Calculated properties

Measurements on unstrained LiIrGa2 (Fm-3m) find a volume of 13.53 Å³/atom (diffraction).
Task: estimate the r²SCAN result for LiIrGa<sub>2</sub> (space group Fm-3m, cubic) (biaxial ε<sub>∥</sub> = +3%, (001) plane).
Answer: V/N 13.9 Å³ per atom